Simulation summary

Crystal	Space group	System	experiment	Functional	Remark	Result
Hg-Cd compound HgCd2	I4/mmm	-	-	the bands' velocities (r2SCAN, with PBEsol's spin-orbit correction)	-	unscreened plasma frequency (r2SCAN, spin-orbit corrected where applicable) 7.55 eV
V2RuC (vanadium ruthenium carbide)	P63/mmc	-	-	r2SCAN	-	crystallographic density Dx 7.90 g/cm^3; E_compound − E_competing phases 47 meV atom⁻¹; crystal binding energy relative to isolated atoms 6.27 eV per atom; density of states at the Fermi level 0.73 per eV per atom
Be2GeSiAs4	I-4	-	-	Boltzmann equation in r2SCAN	-	fraction of the phonon thermal conductivity carried by interband tunneling at 300 K (r2SCAN BTE) 0.08 %; max/min LTC anisotropy at 300 K (DFT-r2SCAN + BTE) 1.05; minimum principal component of κph(300 K) from the BTE at the r²SCAN level 56.18 W m⁻¹ K⁻¹; ⟨Γ/ω⟩ (phonon BTE, r2SCAN, 300 K) 0.27 %; isotropic average of the lattice thermal conductivity tensor at 300 K (Boltzmann transport, r2SCAN meta-GGA) 58.17 W m⁻¹ K⁻¹
Y-Cu-Sn compound Y3Cu6Sn5	Immm	-	-	r2SCAN	-	crystallographic density Dx 7.64 g/cm^3; E_compound − E_competing phases 20 meV atom⁻¹; crystal binding energy relative to isolated atoms 4.13 eV per atom; density of states at the Fermi level 0.26 per eV per atom
BaS	Pm-3m	(211) surface	BaS (cubic, Fm-3m): ionisation energy 4.9 eV (298 K, photoelectric threshold)	r2SCAN	-	VBM depth below vacuum 4.13 eV
FeCr(PO4)2	P21/m	-	-	r2SCAN	-	ΔE (1st peak − 1st inflection point) 1.6 eV
BaSr3Ti4O12	I4mm	-	-	HSE06	-	κL along the highest-κL direction (BTE, HSE06, 300 K) 4.68 W m⁻¹ K⁻¹
HgGaSbTe	R3m	temperature: 300	-	HSE06	-	κL along the highest-κL direction (BTE, HSE06, 300 K) 3.07 W m⁻¹ K⁻¹; HSE06-BTE average κ_lat at 300 K with no isotope scattering 2.72 W m⁻¹ K⁻¹; four-phonon scattering rate normalized to the total rate for heat-carrying phonons at 300 K (BTE at the HSE06 level) 24.4 %; phonon mean free path at which the normalized cumulative κL reaches 0.5 (BTE with HSE06, T = 300 K) 22.6 nm; κ_lat (a axis, 300 K, HSE06 BTE) 3.07 W m⁻¹ K⁻¹; bb component of the lattice thermal conductivity tensor at 300 K (BTE with HSE06 force constants) 3.07 W m⁻¹ K⁻¹
NaErF4	I41/amd	-	-	r2SCAN	without LO-TO splitting	ω_max(Γ) 483 1/cm
Gd2RhIr	Fm-3m	-	-	r2SCAN	-	G 38 GPa; Young's modulus (Y) 104 GPa
Ca5Si2N6	C2/c	-	-	DD-r2SCANH	-	DD-r2SCANH minimum direct gap minus fundamental gap 0.21 eV
Ag2HgGeTe4	I-4	-	-	r2SCAN	-	G 14 GPa; Young's modulus (Y) 38 GPa
Ho2Sn2O7	Fd-3m	-	-	r2SCAN	4f moments left out	net magnetization 0.00 Bohr magnetons per atom
AgCdInS3 (silver cadmium indium sulfide)	Cm	-	-	HSE06	-	E_form -0.62 eV per atom
NiMnIn2O6	P21/c	-	-	HSE06	-	theoretical minimum direct energy gap 3.19 eV; theoretical band gap including spin-orbit coupling 3.14 eV
Eu2RhH6 (europium rhodium hydride)	Fm-3m	-	-	r2SCAN	-	E_form -0.64 eV per atom
Nd2ZnSi3 (neodymium zinc silicide)	Imm2	-	-	r2SCAN	-	crystallographic density Dx 5.88 g/cm^3; E_compound − E_competing phases -19 meV atom⁻¹; density of states at the Fermi level 0.17 per eV per atom
ScHf	P-6m2	-	-	r2SCAN	-	net magnetization 0.00 Bohr magnetons per atom
La-Au-Zn compound LaAu9Zn3	C2/m	-	-	r2SCAN	-	net magnetization 0.00 Bohr magnetons per atom
ordered GaSb0.5As0.5	I-42d	gap: HSE06, wavelength: 589, thickness: 500	-	r2SCAN with independent particles and HSE06's gap, at long wavelengths	-	zero-frequency IPA refractive index n(0) 3.467; independent-particle birefringence Δn in the long-wavelength limit 0.000
Rb2Te3	Pnma	-	-	HSE06	-	theoretical minimum direct energy gap 1.50 eV; crystallographic density Dx 4.34 g/cm^3; E_compound − E_competing phases -21 meV atom⁻¹
Al2Te2Se	Cc	temperature: 300	-	r2SCAN+rVV10	-	κL,c(300 K) from DFT (r2SCAN) + phonon BTE 4.99 W m⁻¹ K⁻¹
YZr5N4	C2/m	-	-	r2SCAN	-	ρ(300 K) for 8 nm × 8 nm wire (r2SCAN, SOC-corrected where applicable) 39.0 uOhm cm; electron transport relaxation time τtr at 300 K (Drude model, r2SCAN, incl. any SOC correction) 9.5 fs; phonon contribution to the electrical resistivity at 77 K (Ziman formula) 5.27 uOhm cm; unscreened plasma frequency (r2SCAN, spin-orbit corrected where applicable) 3.14 eV; temperature coefficient of the phonon-limited resistivity at 300 K (r2SCAN, with any spin-orbit correction) 0.420 % per K; maximum-to-minimum directional resistivity ratio from r2SCAN with any spin-orbit coupling correction 3.68
ordered CdSe0.2S0.8	P21	carriers: electrons	-	HSE06	-	smallest vertical energy difference, up to 5 eV, between the electron band and the next band near the conduction band edge in HSE06 1.54 eV
Sc3Ge7 (scandium germanide)	Cmmm	-	-	isotropic Eliashberg theory in r2SCAN	-	isotropic Eliashberg Tc (r2SCAN, SOC-corrected where applicable) 1.4 K
HgCd4O5	I4/m	-	-	r2SCAN	-	G 43 GPa; Young's modulus (Y) 118 GPa
PbSe2 (lead selenide)	Fd-3m	-	-	HSE06	-	theoretical VBM–CBM gap 0.12 eV
TbCoSi3 (terbium cobalt silicide)	I4mm	-	-	r2SCAN	-	second-largest principal plasma energy ħω_p as a fraction of the largest 1; fraction of incident solar radiation absorbed by a flat surface 43 %; daylight transmittance at a film thickness of 200 nm 0.00 %; plasmonic figure of merit −ε′/ε″ at 555 nm 0.00; R at 555 nm 55 %; reflectivity difference ΔR between polarisations at λ = 555 nm 5 points
Bi2MoO6	Pca21	-	density 8.25 g/cm³ (γ, koechlinite, X-ray density)	r2SCAN	-	crystallographic density Dx 8.07 g/cm^3; E_compound − E_competing phases -18 meV atom⁻¹; crystal binding energy relative to isolated atoms 4.77 eV per atom
BaGe2	Pnma	-	BaGe2 (I41/amd): volume 27.93 Å³/atom (diffraction)	r2SCAN+rVV10	-	mean atomic volume 29.9 Å³ per atom
Cu3TaTe2Se2	Cmm2	-	-	r2SCAN	-	incompressibility 36 GPa
ordered Sn0.875Si0.125O2	Immm	-	-	AMSET without the carriers' screening of phonons (r2SCAN's bands fitted to HSE06's, with spin-orbit coupling)	-	ratio of POP to total scattering rate for electrons in the pristine crystal at T = 900 K 98 %; n-type power factor anisotropy at 900 K (AMSET, best-axis peak over worst-axis value at the same doping) 1.2; AMSET power factor at 900 K and optimal electron doping along the most favourable axis 2.9 μW/(cm K²); electrical conductivity at an electron concentration of 10¹⁹ cm⁻³ and 900 K (AMSET) 31 S/cm; μn from AMSET at 900 K and 10¹⁹ electrons/cm³ 19 cm²/Vs